Calculated properties

| formula | symmetry | case | method | volume [Å³/atom] | experimental value |
|---|---|---|---|---|---|
| 6H-zinc sulfide | #186 | at 3 GPa | SCAN+rVV10 | 18.6 | ZnS (4-layer polytype, P63mc) at ambient pressure: volume = 19.81 Å³/atom (diffraction) |